Calculations on InPS4 in I-4 with LDA yield a lattice parameter along the a axis of 5.516 Å, a unit-cell parameter c of 8.909 Å, a theoretical density of 3.358 g/cm^3 and a mean nearest-neighbor separation of 2.115 Å. When it is measured, a = 5.623, c = 9.058 Å (diffraction) and the density is 3.16 g/cm³ (tetragonal).
Calculations on weberite-type Y$_3$TaO$_7$ in C222$_1$, No. 20 ((001) biaxial strain, ε = +3%) with PBEsol yield a lattice parameter along the a axis of 7.690 Å, a cell parameter along the b axis of 10.75 Å, a unit-cell parameter c of 7.254 Å, a theoretical density of 6.199 g/cm^3, a mean nearest-neighbor separation of 2.107 Å and a smallest first-neighbour distance of tantalum of 1.931 Å. Experimentally, Y3TaO7 (C2221) has a = 7.424, b = 10.476, c = 7.452 Å (diffraction, on the paper's own axes).
Calculations on Lu$_8$Te in P$\bar{6}$2m, No. 189 (under uniaxial strain of -2% in the [11$\bar{2}$0] direction) with r²SCAN yield a lattice parameter along the a axis of 8.942 Å, a unit-cell parameter c of 3.704 Å, a theoretical density of 10.02 g/cm^3, a mean nearest-neighbor separation of 3.182 Å, a smallest first-neighbour distance of tellurium of 3.067 Å and a longest Te bond length in the first coordination shell of 3.704 Å. Experiment gives unstrained Lu8Te (P-62m) a = 9, c = 3.687 Å (diffraction).
With rev-vdW-DF2, we obtain for Ge$_2$VSbTe$_5$ in P3m1, No. 156 a lattice parameter along the a axis of 4.160 Å, a unit-cell parameter c of 16.67 Å, a theoretical density of 6.355 g/cm^3, a mean nearest-neighbor separation of 2.876 Å, a smallest first-neighbour distance of vanadium of 2.764 Å and a longest V bond length in the first coordination shell of 2.861 Å.
With PBE, we obtain for CoPtAl$_2$ in P4/mmm, No. 123 ((001) biaxial strain, ε = -1%) a lattice parameter along the a axis of 2.972 Å, a unit-cell parameter c of 5.977 Å, a theoretical density of 9.687 g/cm^3, a mean nearest-neighbor separation of 2.542 Å, a smallest first-neighbour distance of cobalt of 2.503 Å and a longest Co bond length in the first coordination shell of 2.503 Å.
Calculations on AlGa$_3$N$_4$ in Cm, No. 8 (ordering with Cm symmetry, 42% of pairs unlike) with PBEsol yield a lattice parameter along the a axis of 11.65 Å, a cell parameter along the b axis of 3.164 Å, a unit-cell parameter c of 5.477 Å, a theoretical density of 5.445 g/cm^3 and a mean nearest-neighbor separation of 1.919 Å.
Calculations on HfTiS$_4$ in Cmmm, No. 65 ((001) biaxial strain, ε = +3%) with PBE yield a lattice parameter along the a axis of 8.698 Å, a cell parameter along the b axis of 8.775 Å, a unit-cell parameter c of 3.498 Å, a theoretical density of 4.411 g/cm^3, a mean nearest-neighbor separation of 2.452 Å and a smallest first-neighbour distance of titanium of 2.407 Å.
Calculations on rhodium in Fm$\bar{3}$m, No. 225 (external pressure of 5 GPa) with r²SCAN yield a lattice parameter along the a axis of 3.783 Å, a theoretical density of 12.63 g/cm^3, a mean nearest-neighbor separation of 2.675 Å, a smallest first-neighbour distance of rhodium of 2.675 Å, a longest Rh bond length in the first coordination shell of 2.675 Å and a ΔV/V$_0$ of -1.693 %. Measurements on Rh (cubic close packed, Fm-3m) at ambient pressure find a = 3.8 Å (electrolytically deposited). Measurements on Rh (fcc, Fm-3m) at ambient pressure find a density of 12.4 g/cm³ (293 K).
With PBEsol, we obtain for YSc$_2$In$_2$N$_5$ in Cm, No. 8 ((001) biaxial strain, ε = +2%) a lattice parameter along the a axis of 11.04 Å, a cell parameter along the b axis of 3.344 Å, a unit-cell parameter c of 7.948 Å, a theoretical density of 6.257 g/cm^3, a mean nearest-neighbor separation of 2.253 Å and a smallest first-neighbour distance of yttrium of 2.313 Å.
Calculations on PtVSi in P6$_3$/mmc, No. 194 ((0001) biaxial strain, ε = +0.75%) with PBEsol yield a lattice parameter along the a axis of 4.234 Å, a unit-cell parameter c of 5.257 Å, a theoretical density of 11.15 g/cm^3, a mean nearest-neighbor separation of 2.506 Å, a smallest first-neighbour distance of silicon of 2.445 Å and a longest Si bond length in the first coordination shell of 2.776 Å.
Calculations on In8SeSTe6 in Cmm2 (under 2 GPa) with r²SCAN yield a lattice parameter along the a axis of 7.001 Å, a cell parameter along the b axis of 11.68 Å, a unit-cell parameter c of 11.62 Å, a theoretical density of 6.276 g/cm^3, a mean nearest-neighbor separation of 2.880 Å and a smallest first-neighbour distance of tellurium of 2.806 Å.
Calculations on In$_2$GaP$_3$ in I$\bar{4}$m2, No. 119 ((110) biaxial strain, ε = -2%) with PBEsol yield a lattice parameter along the a axis of 4.048 Å, a unit-cell parameter c of 16.91 Å, a theoretical density of 4.705 g/cm^3, a mean nearest-neighbor separation of 2.445 Å, a smallest first-neighbour distance of gallium of 2.381 Å and a longest Ga bond length in the first coordination shell of 2.381 Å.
Calculations on NbReS$_2$Se$_2$ in R3m, No. 160 with PBE+D3(BJ) yield a lattice parameter along the a axis of 3.318 Å, a unit-cell parameter c of 35.01 Å, a theoretical density of 7.478 g/cm^3, a mean nearest-neighbor separation of 2.468 Å, a smallest first-neighbour distance of sulfur of 2.394 Å and a longest S bond length in the first coordination shell of 2.457 Å.
With PBE, we obtain for Li$_2$TaSbO$_6$ in P4/m, No. 83 (external pressure of 6 GPa) a lattice parameter along the a axis of 5.339 Å, a unit-cell parameter c of 3.908 Å, a theoretical density of 6.150 g/cm^3, a mean nearest-neighbor separation of 2.041 Å, a smallest first-neighbour distance of oxygen of 1.954 Å and a longest O bond length in the first coordination shell of 1.975 Å.
Calculations on LaYGeI$_2$ in R3m, No. 160 ((0001) biaxial strain, ε = +3%) with PBE+D3(BJ) yield a lattice parameter along the a axis of 4.438 Å, a unit-cell parameter c of 31.04 Å, a theoretical density of 5.216 g/cm^3, a mean nearest-neighbor separation of 3.091 Å, a smallest first-neighbour distance of lanthanum of 3.044 Å and a longest La bond length in the first coordination shell of 3.288 Å.
Calculations on TaW$_3$ in Ama2, No. 40 (under uniaxial strain of +0.75% in the [001] direction) with PBE yield a lattice parameter along the a axis of 5.123 Å, a cell parameter along the b axis of 7.224 Å, a unit-cell parameter c of 7.314 Å, a theoretical density of 17.97 g/cm^3, a mean nearest-neighbor separation of 2.633 Å and a smallest first-neighbour distance of tungsten of 2.561 Å.